Computed values

We ran rVV10 on $\mathrm{Cl_{Se}}$ (site 6 of 7) in ordered TiPtS$_{0.5}$Se$_{3.5}$ (P3m1, no. 156) (1 in 21) and found that its substitution energy is -1.04 eV.

When K4ThO4 (C2/m) is calculated with r2SCAN+D3(BJ) (remark: doubtful), the direction-averaged hole mass m$_h$ (harmonic mean) is 3.242 m₀.

We ran TPSS on neutral $\mathrm{Sb_{Ga}}$ (site 5 of 5) in InGa$_5$P$_3$Sb$_3$ (P1, no. 1) (24-atom cell) and found that its theoretical energy separation between the highest filled and lowest empty states is 0.000 eV.

When ordered Hg$_{0.5}$Zn$_{0.5}$Se (010) (Cm, no. 8) (8.3 Å film) is calculated with r2SCAN+rVV10 (remark: doubtful: it includes the strain energy of another functional's geometry), the E$_{surf}$ is 0.39 J/m^2.

When K4BeAs2 (R-3m) is measured, a = 5.681, c = 25.8 Å (structure determination). When K$_4$BeAs$_2$ (R$\bar{3}$m, no. 166) is calculated with r2SCAN meta-GGA, the unit cell dimension a is 5.674 Å and the cell length c is 25.87 Å.

We ran PBEsol0 on ordered In$_{0.125}$Ga$_{0.875}$Se$_{0.5}$S$_{0.5}$ (Pm, no. 6) and found that its theoretical maximum bandgap in the neighbourhood of the Fermi energy is 2.594 eV and its theoretical energy separation between the highest filled and lowest empty states is 2.594 eV.

When ordered CuIn$_{0.5}$Al$_{0.5}$S$_2$ (I$\bar{4}$2m, no. 121) is calculated with DFT (PBEsol), the CBM effective mass is 0.13 m₀.

When Ti$_3$AuAl$_2$ (110) (P4/mmm, no. 123) (8.0 Å film) is calculated with r2SCAN+SOC, the E$_{surf}$ is 1.80 J/m^2.

When Y$_3$AlSe$_2$ (001) (Immm, no. 71) (12.7 Å film) is calculated with DFT-LDA, the DOS near E$_F$ (about ±0.2 eV) is 0.242 states/eV per atom.

We ran DFT (PBEsol) on the (010) surface of Ga3Al2As3Sb2 (Cm) (8.3 Å film) and found that its electron affinity (EA) is 4.15 eV.

We ran v2-sregTM on Ca$_3$PtGa$_3$Sn$_2$ (10$\bar{1}$0) (P$\bar{6}$2m, no. 189) (6.2 Å film) and found that its DOS near E$_F$ (about ±0.2 eV) is 0.766 states/eV per atom.

We ran SCAN+rVV10 on neutral $\mathrm{O_{i}}$ in Sr$_2$Bi$_3$ (Pnna, no. 52) (40-atom cell) and found that its DOS near E$_F$ (about ±0.4 eV) is 0.348 states/eV per atom.